Task: estimate the PBEsol result for GaIn<sub>3</sub>N<sub>4</sub> [Pm, no. 6].
Answer: Debye temperature from elastic wave velocities 413.3 K

Q: What does LDA give for klockmannite CuSe [P6<sub>3</sub>/mmc, no. 194]?
A: The density of electronic states g(E) within roughly 0.4 eV on either side of the Fermi level is 0.306 states/eV per atom.

Task: estimate the LAK result for Li2Mn3GaO8 [R-3m] (at 16 GPa).
Answer: total magnetic moment per atom 0.57 Bohr magnetons per atom

Task: estimate the PBEsol result for HfC [P6<sub>3</sub>mc, no. 186] (started as P63mc (form 1)) (remark: doubtful: it includes the strain energy of another functional's geometry).
Answer: formation enthalpy -0.35 eV/atom
As measured, HfC (cubic face-centered, Fm-3m) has a formation enthalpy of -55 kcal/mol.

Q: What does PET-OMAD-S (machine-learned potential) give for MgCaTe<sub>4</sub> [P2<sub>1</sub>/c, no. 14]?
A: The bulk modulus B is 35 GPa.

Task: estimate the LDA result for Sn<sub>2</sub>Si<sub>3</sub> [Imm2, no. 44] (-1% biaxial strain in the (100) plane).
Answer: volume per atom 24.7 Å³/atom

Task: estimate the MACE-MPA-0 (machine-learned potential) result for TiZrHf<sub>2</sub>O<sub>8</sub> [P-42m, no. 111] (+1.2% biaxial strain in the (001) plane).
Answer: strain energy E<sub>s</sub> 4.196 meV atom⁻¹ and mean in-plane stress (negative in compression) 4.990 GPa

Task: estimate the PBEsol result for VNbHf<sub>2</sub>O<sub>8</sub> [Cmm2, no. 35] (-3% uniaxial strain along [100], other dimensions held).
Answer: mean nearest-neighbor separation 1.974 Å, minimum distance from O to its nearest neighbors 1.933 Å and maximum distance from O to its first-shell neighbors 2.117 Å

Q: What does EAM (force field) give for PtCoFe [Imm2, no. 44]?
A: The volume per atom is 12.1 Å³/atom.

Task: estimate the PET-OMat-S (machine-learned potential) result for L12 Sn<sub>3</sub>La [Pm-3m, no. 221].
Answer: polycrystalline shear modulus in the Voigt-Reuss-Hill approximation 30.39 GPa, aggregate Young's modulus Y (VRH) 76.54 GPa, elastic modulus C<sub>11</sub> 87.62 GPa, elastic modulus C<sub>12</sub> 35.75 GPa, elastic modulus C<sub>44</sub> 33.77 GPa and Hill-averaged Poisson ratio 0.260
Measurements on it find a Young's modulus of 64 GPa (nanoindentation), a C11 of 70.5 GPa (295 K, inelastic neutron scattering), a C12 of 42 GPa (295 K, inelastic neutron scattering) and a C44 of 33.5 GPa (295 K, inelastic neutron scattering).

Q: What does PBE+D3(BJ) give for SnSiC2 [R3m] (remark: doubtful: it includes the strain energy of another functional's geometry)?
A: The formation enthalpy is 0.37 eV/atom.

Task: estimate the HSEsol result for TaY<sub>2</sub>PO<sub>8</sub> [Cm, no. 8].
Answer: calculated E<sub>g</sub>^dir 4.856 eV

Q: What does PBEsol give for Al<sub>4</sub>PAs<sub>3</sub> [Amm2, no. 38] (-2.4% biaxial strain in the (001) plane)?
A: The cell length a is 3.889 Å, the cell length b is 7.775 Å, the cell length c is 11.52 Å, the D<sub>calc</sub> is 3.467 g/cm³, the mean nearest-neighbor separation is 2.400 Å and the minimum distance from Al to its nearest neighbors is 2.375 Å.

Task: estimate the PBEsol result for AgInO [Cmme, no. 67] (remark: doubtful: it includes the strain energy of another functional's geometry).
Answer: formation enthalpy -0.26 eV/atom

Q: What does PW91 give for a 2D sheet of V<sub>2</sub>Se<sub>3</sub>S (remark: doubtful: it includes the strain energy of another functional's geometry)?
A: The formation enthalpy is -0.75 eV/atom.

Q: What does optB88-vdW give for TiPtSe2Te2 [Pm]?
A: The calculated energy gap is 0.00 eV.

Task: estimate the PBEsol result for VTiTa<sub>2</sub>C<sub>4</sub> [P2/m, no. 10] (+2% biaxial strain in the (010) plane).
Answer: volume per atom 10.5 Å³/atom

Q: What does PET-OMat-S (machine-learned potential) give for NiPd<sub>3</sub>Co<sub>4</sub> [Amm2, no. 38] (-3% biaxial strain in the (001) plane)?
A: The volume per atom is 12.3 Å³/atom.

Q: What does PBE+D3(BJ) give for CuAsCl<sub>4</sub> [C2/m, no. 12] (remark: doubtful)?
A: The hole effective mass m<sub>h</sub>* harmonically averaged over directions is 2.139 m_0.

Task: estimate the PBE+U result for VHfO<sub>4</sub> [Cmmm, no. 65].
Answer: calculated energy gap 1.62 eV

Task: estimate the SevenNet-l3i5 (machine-learned potential) result for ZnCa<sub>3</sub>F<sub>8</sub> [Cmmm, no. 65].
Answer: formation enthalpy -3.53 eV/atom

Q: What does r2SCAN give for L12 PbPt<sub>3</sub> (on the lattice of Pt3Sn)?
A: The calculated energy gap is 0.00 eV.

Task: estimate the PBE+D3(BJ) result for ReTi<sub>2</sub>WS<sub>8</sub> [P-6m2, no. 187] (-0.8% biaxial strain in the (0001) plane).
Answer: volume per atom 17.4 Å³/atom

Task: estimate the LAK result for Sn<sub>5</sub>Si<sub>2</sub>C<sub>3</sub> [Cm, no. 8] (remark: doubtful).
Answer: density of electronic states g(E) within roughly 0.2 eV on either side of the Fermi level 0.323 states/eV per atom

Task: estimate the LDA (VWN) result for ReW<sub>3</sub> [P4/mmm, no. 123].
Answer: calculated energy gap 0.00 eV
Experiment gives ReW3 (A15, Pm-3n) a band gap of 0 eV (a metal, no gap).

Q: What does revPBE give for GeSiO<sub>4</sub> [Cmmm, no. 65]?
A: The calculated energy gap is 2.69 eV.

Q: What does PBEsol give for Zn<sub>3</sub>Cd<sub>3</sub>S<sub>5</sub>Se [Cm, no. 8]?
A: The cell length a is 19.69 Å, the cell length b is 3.969 Å, the cell length c is 6.909 Å, the D<sub>calc</sub> is 4.787 g/cm³, the mean nearest-neighbor separation is 2.380 Å and the β (conventional cell) is 96.79 degrees.

Task: estimate the GFN1-xTB (tight binding) result for wurtzite InN [P6<sub>3</sub>mc, no. 186] (+1% biaxial strain in the (10-10) plane).
Answer: volume per atom 17.6 Å³/atom
Measurements on unstrained InN (P63mc) find a volume of 15.39 Å³/atom (diffraction).

Task: estimate the GW (G₀W₀@PBEsol) result for Cs<sub>2</sub>ClBr [P4/mmm, no. 123] (-3% biaxial strain in the (001) plane).
Answer: calculated E<sub>g</sub>^dir 7.099 eV

Task: estimate the rSCAN result for NbH [I4/mmm, no. 139] (+1.5% biaxial strain in the (001) plane).
Answer: calculated energy gap 0.00 eV

Task: estimate the PBE result for Gd3CSb [Pm-3m].
Answer: cell length a 4.930 Å, D<sub>calc</sub> 8.391 g/cm³, mean nearest-neighbor separation 2.669 Å, minimum distance from Sb to its nearest neighbors 3.486 Å and maximum distance from Sb to its first-shell neighbors 3.486 Å

Q: What does PBE give for Ni<sub>2</sub>IrFe [Pmm2, no. 25] (+0.5% uniaxial strain along [010])?
A: The calculated energy gap is 0.00 eV.